Calculated properties

r²SCAN run on cubic Ba-Pd-Zn compound BaPdZn3 [Pm-3m], at p = 6 GPa finished: cell volume per atom = 22 Å³/atom
r²SCAN run on rhombohedral Mg-Sc-Pt compound Mg2Sc2Pt3 [R-3m], +3% biaxial (0001) strain at constant perpendicular cell length finished: DOS within ~0.2 eV of E_F = 0.562 states/eV per atom, average in-plane stress (tensile positive) = 6.888 GPa
LDA run on trigonal ZnCd5S2Te4 [P3m1] finished: cell volume per atom = 29 Å³/atom
LDA run on Mn2InGe [P4/mmm] finished: net magnetic moment μ = 0.9 μ_B/atom
LDA run on Ba2CuO2Cl2 [I4/mmm] finished: computed energy band gap = 0.0 eV
LDA+U run on trigonal lithium chromium telluride (LiCrTe2) [P-3m1], parallel spins finished: max. atomic spin moment m_s = 3.474 μ_B; vs observed: LiCrTe2 (P-3m1): ordered moment = 2.36 μB (for Cr, 4 K, neutron powder diffraction)
MACE-MPA-0 (machine-learned potential) run on ZnTiGeO5 [C2/c] (remark: without LO-TO splitting) finished: highest Γ-point phonon frequency = 809 1/cm
HSE06 run on rhombohedral Ru-Co-Al compound Ru2CoAl4 [R-3m] (remark: without LO-TO splitting) finished: highest Γ-point phonon frequency = 355 1/cm
r²SCAN run on rhombohedral Rh3PO7 [R3m], cell parameters taken from Co3PO7 finished: DOS within ~0.4 eV of E_F = 0.383 states/eV per atom
HSEsol run on orthorhombic NiGeF4 [Pmn21] finished: max. atomic spin moment m_s = 1.789 μ_B
HSE06+D3(BJ) run on C10H6N4O4 [Fmmm], at 1.5 GPa finished: computed energy band gap = 3.0 eV
r2SCAN+rVV10 run on monoclinic ZnMoO4 (zinc molybdate) [C2/c] finished: harmonic mean of the directional hole effective masses = 1.431 m₀
r²SCAN run on orthorhombic NiSbO2 [C2221], spin-polarized, FM finished: cell volume per atom = 14 Å³/atom
MS0 run on orthorhombic In2Te3 (indium(III) telluride) [Fdd2], cell parameters taken from Sb2Te3 finished: DOS within ~0.2 eV of E_F = 0.238 states/eV per atom
v2-sregTM run on tetragonal Fe-Rh-Zn-Sn compound FeRh4Zn2Sn [P4/mmm] finished: net magnetic moment μ = 0.6 μ_B/atom
LDA run on Ba4Co [Fdd2] finished: DOS within ~0.2 eV of E_F = 0.892 states/eV per atom